First-principles data

crystal  space group  system  method  result  observed
AgC2N3  Cmcm  -  DFT-LDA  volume 12.4 Å³/atom  AgC2N3 (Pnma): volume 14.53 Å³/atom (diffraction)
Ba2TeSe  P4/mmm  -  EV93  calculated smallest direct gap 1.352 eV  -
Zn2Ge3O8  C2/m  -  MACE-MPA-0 (machine-learned potential)  energy of formation -1.72 eV/atom  -
Ti3Te  Pm-3n  +2% uniaxial strain along [001], other dimensions held  HSE06 hybrid DFT  calculated band gap 0.00 eV  -